DFT results

With r2SCAN+D3(BJ), we obtain for Bi2SSe2 [Cm, monoclinic] a calculated VBM–CBM gap of 0.90 eV.
With r2SCAN+rVV10, we obtain for Te_Hf in 1T-HfS2 [P-3m1, trigonal] (1 out of 9) a cell length a of 3.655 angstrom, a c-axis lattice parameter of 5.881 angstrom, an average of the 6 shortest interatomic distances from the doping site of 2.620 angstrom and an atomic volume change ΔΩ/Ω0 of 1.355 %.
Calculations on TiRhAs [F-43m, cubic] with DFT (r2SCAN) yield a longitudinal sound velocity vl (polycrystalline) of 5.822 km/s, a polycrystalline transverse sound velocity of 2.862 km/s and a θD from the mean sound velocity of 373.8 K.
Calculations on the YZr2N3 (001) surface [I4/mmm, tetragonal] (7.0 Å slab) with optB86b-vdW yield a density of electronic states g(E) within roughly 0.2 eV on either side of the Fermi level of 0.239 states/eV per atom.
Calculations on the MnFe2Ga (010) surface [Immm, orthorhombic] (8.0 Å slab) with DFT (LDA) yield a magnetic moment of 1.50 μB/atom.
With B1WC, we obtain for Se_O (4-fold site) in orthorhombic LaScO3 (1 out of 24) a calculated widest DOS gap near the Fermi level EF of 4.998 eV and a calculated HOMO-LUMO gap of 4.998 eV. As measured, undoped LaScO3 (Pnma) has a band gap of 6.0 eV (onset of optical conductivity).
With EV93, we obtain for ZrMnRh2 [Fm-3m, cubic] a density of electronic states g(E) within roughly 0.4 eV on either side of the Fermi level of 0.441 states/eV per atom, a spin polarization around the Fermi energy of -18.63 % and a maximum local spin moment of 3.933 μB.
Calculations on Mg2SnZnO4 [Pm, monoclinic] with DFT (r2SCAN) yield a formation energy from the elements of -2.04 eV/atom.
Calculations on Sc5HfN6 [C2/m] with DFT-PBEsol yield a density of electronic states g(E) within roughly 0.4 eV on either side of the Fermi level of 0.121 states/eV per atom, an isotropic shear modulus μ (Hill approximation) of 176.3 GPa, an E_Hill of 419.3 GPa, a polycrystalline Poisson's ratio ν (Hill average) of 0.189, a longitudinal sound velocity vl (polycrystalline) of 8.722 km/s and a polycrystalline transverse sound velocity of 5.400 km/s.
Calculations on the Sc2FeAg (110) surface [P4/mmm, tetragonal] (6.6 Å slab) with WC (remark: doubtful) yield a density of electronic states g(E) within roughly 0.2 eV on either side of the Fermi level of 1.174 states/eV per atom.
Calculations on ordered BaNiSi1.5Ge0.5 [Pm, monoclinic] with DFT (r2SCAN) (remark: doubtful: the reference from which the result counts may be unsound) yield a ΔH_mix relative to BaNiGe2 (Cmcm) and BaNiSi2 (Cmcm) of -10.95 meV atom⁻¹.
With PET-OMat-S (machine-learned potential), we obtain for Ni_Ru in L12 NbRu3 [Pm-3m, cubic] (1 out of 24) an energy of substitution of -0.24 eV.
Calculations on IrNi5PtAg [I212121, orthorhombic] with DFT-PBEsol yield a density of electronic states g(E) within roughly 0.4 eV on either side of the Fermi level of 1.517 states/eV per atom, a spin polarization around the Fermi energy of -17.16 %, a maximum local spin moment of 0.409 μB and a ΔH_mix relative to IrNi6Ag (P4/mmm) and IrPt6Ag (P4/mmm) of -14.17 meV atom⁻¹.
Calculations on La2Y6Ag3Au [I4mm, tetragonal] with DFT-PBEsol yield a polycrystalline transverse sound velocity of 1.958 km/s and a θD from the mean sound velocity of 218.8 K.
With DFT (r2SCAN), we obtain for the MgZr2 (10-11) surface [C2/m, monoclinic] (10.9 Å slab) a density of electronic states g(E) within roughly 0.2 eV on either side of the Fermi level of 0.924 states/eV per atom.
With DFT-PBEsol, we obtain for Sc2AlN [P63/mmc, hexagonal] a density of electronic states g(E) within roughly 0.4 eV on either side of the Fermi level of 0.590 states/eV per atom.
Calculations on As_Ge (site 2 of 6) in PbSi5Ge6 [P3m1, trigonal] (1 out of 18) with DFT (LDA) yield a density of electronic states g(E) within roughly 0.4 eV on either side of the Fermi level of 0.206 states/eV per atom.
With DFT (LDA), we obtain for ordered Cd0.8Zn0.2S [R3m, rhombohedral] (remark: doubtful: it includes the strain energy of another functional's geometry) a formation energy from the elements of -0.69 eV/atom.
Calculations on Cd_Ga (site 3 of 4) in Mg2ZnGa9 [P4/mmm, tetragonal] (1 out of 18) with hybrid DFT (HSE06) (remark: doubtful: it includes the strain energy of another functional's geometry) yield an energy of substitution of 0.18 eV.
With r2SCAN+D3(BJ), we obtain for a sheet of Ca2CdI6 [P-31m] (1 layer) a calculated direct band gap of 3.498 eV.
Calculations on the Ta5Pd (110) surface [P4/mmm, tetragonal] (9.3 Å slab) with DFT (LDA) yield a density of electronic states g(E) within roughly 0.2 eV on either side of the Fermi level of 1.049 states/eV per atom.
Calculations on the Hf4NiSi (101) surface [P4/mcc, tetragonal] (6.0 Å slab) with PET-OMat-S (machine-learned potential) yield a surface energy σ of 1.85 J m-2.
With r2SCAN+D3(BJ)+SOC, we obtain for Al_Cu^0 in Pt3AgCu2Al2 [Pmmm, orthorhombic] (32-site supercell) a density of electronic states g(E) within roughly 0.4 eV on either side of the Fermi level of 0.270 states/eV per atom.
Calculations on a freestanding sheet of HfSe2 [R-3m, rhombohedral] (4-layer stack) with SCAN+rVV10 yield an E_vac − E_CBM of 5.12 eV.